We ran PBEsol on K2MoCl4Br2 [I4/mmm] (remark: without LO-TO splitting) and found that its highest zone-center phonon is 327 cm-1.

Experiment gives GaAl2N3 (alloy, P63mc) a band gap of 4.87 eV (film, optical transmittance and reflectance). When GaAl2N3 [P63mc] (at 8 GPa) is calculated with M11-L, the theoretical smallest direct gap is 4.019 eV.

We ran PBEsol on WTi$_3$N$_4$ [Cmm2] and found that its volume is 9.6 Å³/atom.

We ran PBEsol on Rb$_2$TlInTe$_2$ [Pm] and found that its bulk modulus is 15 GPa.

We ran SevenNet-0 (machine-learned potential) on CdGa2O4 [P-42m] and found that its shear modulus (Hill average) is 31.48 GPa, its Young's modulus (Hill average) is 84.23 GPa, its elastic constant C11 is 105.1 GPa, its elastic constant C12 is 81.99 GPa, its elastic constant C13 is 66.11 GPa and its elastic constant C33 is 142.7 GPa.

We ran PBEsol on MgLa$_3$O [Pm-3m] and found that its lowest optical phonon at the zone centre (negative if imaginary) is 77.34 cm⁻¹.

We ran AM05 on ScAlPAs [R3m] (-1% biaxial strain in the (11-20) plane) and found that its theoretical smallest direct gap is 1.456 eV.

When hexagonal Li$_3$P (at 12 GPa) is calculated with PBEsol (remark: without LO-TO splitting), the highest zone-center phonon is 607 cm-1.

When Ba2LaAuO6 [Fm-3m] is calculated with r2SCAN, the formation energy is -2.26 eV/atom.

Measurements on NaSbSe2 (Fm-3m) find a band gap of 1.3 eV (298 K, approximate). We ran HSE06 on NaSbSe2 [R3m] and found that its theoretical band gap is 0.91 eV.

We ran HSE06 on Ti$_4$Ta$_4$CrMo [P-1] (-3.6% biaxial strain in the (001) plane) and found that its density of states within about 0.2 eV of the Fermi level is 0.854 states/eV per atom, its energy relative to the unstrained cell is 40.34 meV/atom and its mean in-plane stress, positive in tension is -10.96 GPa.

When Cd$_4$HgTe$_5$ [R3m] is calculated with Stillinger-Weber (force field), the shear modulus (Hill average) is 18.73 GPa, the Young's modulus (Hill average) is 49.00 GPa, the elastic constant C11 is 69.75 GPa, the elastic constant C12 is 30.23 GPa, the elastic constant C13 is 27.73 GPa and the elastic constant C33 is 72.15 GPa.

We ran rVV10 on orthorhombic VWS4 [Amm2] (in the unit cell of NbWS4) and found that its magnetic moment is 0.14 μB/atom.

We ran HLE16 on Al$_3$AsSb$_2$ [I-4m2] and found that its hole mass (harmonic mean over directions) is 0.221 m_e.

We ran HSE06 on Hf$_3$TaCN$_3$ [P3m1] (remark: doubtful: it includes the strain energy of another functional's geometry) and found that its formation energy is -1.37 eV/atom.

We ran r2SCAN on Ir$_5$Al$_3$ [Cmmm] (on the lattice of Pt5Al3) and found that its mean distance to the nearest neighbour is 2.645 Å and its mean distance from the Ir site to its first shell of neighbours is 2.767 Å.

When CaMg$_2$Sb$_2$ [P-3m1] is calculated with MACE-MPA-0 (machine-learned potential), the formation energy is -0.72 eV/atom.

We ran LDA on TaCuCo$_4$ [F-43m] and found that its density of states within about 0.2 eV of the Fermi level is 1.453 states/eV per atom, its spin polarisation near the Fermi level is -50.46 % and its largest spin moment on one atom is 0.672 μB.

We ran HSE06 on NbAl [P6$_3$/mmc] and found that its volume is 17.2 Å³/atom.

When KNaHfF$_6$ [P312] is calculated with DD-PBE0, the theoretical band gap is 13.59 eV.

When Tl$_2$CdZnF$_6$ [P4/mmm] (at 2 GPa) is calculated with PBEsol+U, the volume is 15.0 Å³/atom.

We ran PBEsol on Cd$_3$BeSeTe$_3$ [Pmm2] (on the lattice of Hg3BeSeTe3) and found that its lowest optical phonon at the zone centre (negative if imaginary) is 37.00 cm⁻¹.

When Ti4IrRh [P4/mmm] is calculated with MACE-MPA-0 (machine-learned potential), the bulk modulus is 207 GPa.

When ScTiNbAu [P4mm] is calculated with PBEsol, the elastic constant C33 is 177.0 GPa, the elastic constant C44 is 57.66 GPa, the Poisson's ratio (Hill average) is 0.348, the longitudinal speed of sound in a polycrystal is 4.482 km/s, the transverse speed of sound in a polycrystal is 2.162 km/s and the elastic Debye temperature is 277.3 K.

When MgCd2HgS4 [I-42m] (-0.5% biaxial strain in the (001) plane) is calculated with r2SCAN, the energy relative to the unstrained cell is 0.183 meV/atom and the mean in-plane stress, positive in tension is -0.238 GPa.

When OsP4 [C2221] is calculated with LDA (remark: doubtful: it includes the strain energy of another functional's geometry), the formation energy is -0.44 eV/atom.

We ran PBEsol+D3(BJ) on Cd$_3$Zn$_2$S$_5$ [R3m] (remark: doubtful: it includes the strain energy of another functional's geometry) and found that its formation energy is -0.70 eV/atom.

When Ta2GaC MAX phase [P63/mmc] (+1.2% biaxial strain in the (0001) plane) is calculated with WC, the density of states within about 0.2 eV of the Fermi level is 0.406 states/eV per atom.

When Hg$_3$Cd$_5$S$_5$Se$_3$ [P3m1] is calculated with Stillinger-Weber (force field) (remark: without LO-TO splitting), the highest zone-center phonon is 368 cm-1.

When ZrIrZnIn [F-43m] is calculated with r2SCAN, the lowest optical phonon at the zone centre (negative if imaginary) is 98.19 cm⁻¹.

When NiF3 [Pm-3m] (on the lattice of TiF3) is calculated with SevenNet-l3i5 (machine-learned potential) (remark: without LO-TO splitting), the highest zone-center phonon is 281 cm-1.

When CsSrSb$_2$As$_2$ [Pm] is calculated with LDA+U, the density of states within about 0.2 eV of the Fermi level is 0.336 states/eV per atom.